DFT results

compound, symmetry, case, method, remark, highest optical phonon frequency at Γ [cm-1], experiment
BrI5Na2Si, No. 107, -, MACE-MPA-0 (machine-learned potential), without LO-TO splitting, 292, -
Nb3Si4Zr, No. 6, -, PET-MAD-S 1.6 (machine-learned potential), without LO-TO splitting, 450, -
α-Zr, P63/mmc, +2% uniaxial strain along [11-20], PET-OMat-S (machine-learned potential), without LO-TO splitting, 135, -
PbCdSiTe4, R3m, -, SevenNet-l3i5 (machine-learned potential), without LO-TO splitting, 247, -
AlAs3GaIn, No. 156, -, GFN1-xTB (tight binding), without LO-TO splitting, 326, -
SSb2Te2, No. 160, pressure: 6 GPa, PBE+D3, without LO-TO splitting, 223, -
Ca2ZnO2Cl2, I4/mmm, -, SevenNet-0 (machine-learned potential), without LO-TO splitting, 582, -
HfMoN2, P-3m1, -, PET-OMat-S (machine-learned potential), without LO-TO splitting, 505, -
LiAuCu, Imma, -, PET-MAD-S 1.6 (machine-learned potential), without LO-TO splitting, 311, -
InN3Sc2, No. 71, -1.2% (001) biaxial strain, PET-OMAD-S (machine-learned potential), without LO-TO splitting, 553, -
Cd3Mg5, Pmm2, -, PET-MAD-S 1.6 (machine-learned potential), without LO-TO splitting, 274, -
ordered Sn0.5Ge0.125Si0.375, No. 160, -, PET-OMat-S (machine-learned potential), without LO-TO splitting, 433, -
δ-niobium dihydride, -, -, MACE-MPA-0 (machine-learned potential), without LO-TO splitting, 1322, -
zinc-blende gallium antimonide, No. 216, +0.75% (110) biaxial strain, DFT (PBEsol), without LO-TO splitting, 224, "unstrained GaSb (zinc blende, F-43m): highest zone-centre phonon = 225.6 cm⁻¹ (Raman scattering)"
ordered Si0.5Ge0.5, No. 156, -, Tersoff (force field), without LO-TO splitting, 502, "Si0.5Ge0.5 (diamond-type random alloy, Fd-3m): highest zone-centre phonon = 490 cm⁻¹ (film, 300 K, Raman scattering)"
indium monoselenide (InSe), No. 140, lattice parameters set to InTe values, DFT (PBEsol), without LO-TO splitting, 213, "unstrained InSe (γ (3R), R3m): highest zone-centre phonon = 225 cm⁻¹ (single crystal, A1 nonpolar mode, Raman scattering)"
hcp copper, -, -, DFT (PBE), without LO-TO splitting, 234, -
ScInN2, R-3m, "+1% biaxial strain in the (0001) plane, other dimensions held", DFT (PBE), without LO-TO splitting, 579, -
copper aluminum ditelluride (CuAlTe2), No. 156, -, DFT (PBEsol), without LO-TO splitting, 355, -
wurtzite mercury selenide, -, -, Stillinger-Weber (force field), without LO-TO splitting, 216, "HgSe (F-43m): highest zone-centre phonon = 133 cm⁻¹ (90 K, Raman scattering)"
rock-salt cesium chloride, No. 225, -, r2SCAN+D3(BJ), without LO-TO splitting, 109, "CsCl (Pm-3m): highest zone-centre phonon = 101 cm⁻¹ (film, far-infrared transmission)"
rock-salt niobium carbide, -, pressure: 3 GPa, DFT (PBEsol), without LO-TO splitting, 554, "NbC (Fm-3m) at ambient pressure: zone-centre TO phonon = 17 THz (zone-centre optical mode, TO and LO not distinguished)"
BiI6Sb, -, "2D slab, biaxial in-plane strain ε = -0.8%", DFT (PBEsol), without LO-TO splitting, 168, -
gamma-MoC, P-6m2, +0.5% uniaxial strain along [0001], DFT-LDA, without LO-TO splitting, 620, -
O6Pb2RuZr, No. 123, -, MACE-MPA-0 (machine-learned potential), without LO-TO splitting, 695, -
HgSe2Sn, No. 115, -, DFT (PBEsol), without LO-TO splitting, 139, -
LuAl3O6, R3, -, r2SCAN meta-GGA, without LO-TO splitting, 752, -
β-tin silicon, No. 141, -1% (001) biaxial strain, GFN1-xTB (tight binding), without LO-TO splitting, 314, unstrained Si (Fd-3m): highest zone-centre phonon = 520 cm⁻¹ (Raman scattering)
Al4C2Si, No. 160, -, PET-MAD-S 1.6 (machine-learned potential), doubtful: it relaxed to a cell whose proportions differ from the given one's by over 8%; without LO-TO splitting, 827, -
zinc metasilicate (ZnSiO3), No. 155, -, MACE-MPA-0 (machine-learned potential), without LO-TO splitting, 784, -
CuH3K, No. 221, -, r2SCAN meta-GGA, without LO-TO splitting, 1042, -
ordered Cd0.5Zn0.5Se0.5Te0.5, No. 156, -0.5% (0001) biaxial strain, DFT (PBEsol), without LO-TO splitting, 185, -